First-principles data

PET-OMat-S (machine-learned potential) gives S2TeZn3 (I-4m2) an elastic stiffness coefficient c44 of 33.84 GPa, a Poisson's ratio from the Hill-averaged bulk and shear moduli of 0.295, a longitudinal wave speed cL in a polycrystal of 4.476 km s⁻¹, a vt (polycrystal) of 2.411 km s⁻¹ and a Debye temperature derived from elastic moduli of 281.3 K.
r²SCAN predicts that Ga3In3P4Sb2 (Cm) ((001) in-plane biaxial strain of -1.6%) has a strain energy per atom of 5.025 meV per atom and a mean in-plane stress (negative in compression) of -2.015 GPa.
PBEsol gives RbAgTe (rubidium silver telluride) (P63/mmc) an elastic stiffness coefficient c13 of 10.73 GPa, an elastic stiffness coefficient c33 of 26.58 GPa, an elastic stiffness coefficient c44 of 11.56 GPa, a Poisson's ratio from the Hill-averaged bulk and shear moduli of 0.259, a longitudinal wave speed cL in a polycrystal of 2.994 km s⁻¹ and a vt (polycrystal) of 1.708 km s⁻¹.
PBEsol gives TlAsF6 (thallium hexafluoroarsenate) (R-3m) (keeping the TlSbF6 lattice) a computed minimum direct band gap of 5.162 eV.
mBEEF gives LaMoN3 (lanthanum molybdenum nitride) (Cmcm) a computed energy band gap of 1.3 eV.
r²SCAN predicts that Li2Rb2SeTe (Imma) (+2% uniaxial strain parallel to [001]) has a static dielectric constant κ of 9.
HSE06 gives SrPt5 (P6/mmm) (-1.2% biaxial strain in the (10-10) plane) a minimum optical phonon frequency ω_min at the Γ point (imaginary modes negative) of 66.25 cm-1.
r²SCAN gives intermetallic MgAl (Pm-3m) a ρ_calc of 2.251 g/cm³, a nearest-neighbor distance averaged over all atoms of 2.907 Å, an a-axis length of 3.357 Å and a Mg-site bond length averaged over the 8 nearest neighbours of 2.907 Å.
HISS predicts that RuPtO4 (ruthenium platinum oxide) (Cmmm) ((001) in-plane biaxial strain of -1.2%) (remark: doubtful: the run may have ended in a false, metastable or unconverged electronic or spin state) has a minimum optical phonon frequency ω_min at the Γ point (imaginary modes negative) of -824.2 cm-1.
r²SCAN predicts that dhcp palladium (+1.6% uniaxial strain parallel to [11-20]) (remark: without LO-TO splitting) has a top zone-centre optical mode of 220 cm-1.
optB88-vdW predicts that intermetallic Ag2Zn (I4/mmm) ((100) in-plane biaxial strain of +2.4%) has a computed energy band gap of 0.0 eV.
r²SCAN gives Mg2Hg2ZnS5 (magnesium mercury zinc sulfide) (I-4m2) a minimum optical phonon frequency ω_min at the Γ point (imaginary modes negative) of 24.79 cm-1.
r²SCAN predicts that beta-gallium oxide ((010) in-plane biaxial strain of -1.5%) has an a-axis length of 12.07 Å, a lattice parameter b of 3.068 Å, a lattice constant c of 5.721 Å, a ρ_calc of 6.051 g/cm³, a nearest-neighbor distance averaged over all atoms of 1.848 Å and a shortest O–neighbor distance in the first coordination shell of 1.819 Å. Experiment gives Ga2O3 (C2/m) a = 4.982, c = 13.433 Å (298 K, on the paper's own axes). Experiment gives unstrained Ga2O3 (beta, C2/m) a density of 5.88 g/cm³.
HSE06 gives CaPdO3 (P63mc) a computed energy band gap of 3.4 eV.
BEEF-vdW predicts that intermetallic FePt4Ni4 (I4/mmm) has a DOS near EF (about ±0.4 eV) of 0.993 states/eV per atom, a spin polarization near the Fermi level of -33.29 % and a maximum site-projected spin moment of 2.994 μ_B.
HSE06 predicts that wolframite indium tantalate ((001) in-plane biaxial strain of +0.5%) (remark: without LO-TO splitting) has a top zone-centre optical mode of 825 cm-1. Measurements on unstrained InTaO4 (P2/c) find a highest zone-centre phonon of 829 cm⁻¹ (powder, Raman scattering).
GFN1-xTB (tight binding) gives MgZnGa4O8 (magnesium zinc gallium oxide) (F-43m) a bulk modulus B of 96 GPa.
SCAN gives intermetallic W2IrRh (Cmmm) a DOS near EF (about ±0.2 eV) of 0.428 states/eV per atom and a mean Fermi velocity ⟨vF⟩ of 7.220 10⁵ m/s.
PBEsol gives Ga4NP2Sb (P3m1) (+2% uniaxial strain along [1-100]) a volume per atom of 20 Å3/atom.
r²SCAN gives PtS (P42/mmc) a volume per atom of 19 Å3/atom. When it is measured, the volume is 18.36 Å³/atom (diffraction).
HSE06+D3(BJ) gives P2S (P21/m) (remark: doubtful: it includes the strain energy of another functional's geometry) a formation enthalpy of -0.1 eV/atom. In experiments on P4S2 (phase not stated), the formation enthalpy is -104 kJ/mol (298 K).
r²SCAN predicts that C3Ge5 (Cm) ((001) in-plane biaxial strain of +1%) has a minimum optical phonon frequency ω_min at the Γ point (imaginary modes negative) of 81.96 cm-1.
HSE06 gives B19 IrW (Pmma) (remark: doubtful: it includes the strain energy of another functional's geometry) a formation enthalpy of -0.3 eV/atom.
r²SCAN predicts that HfZrN (hafnium zirconium nitride) (P3m1) has an in-plane ρλ product of 11.84 10⁻¹⁶ Ω m² and a (ρλ)_c of 10.57 10⁻¹⁶ Ω m².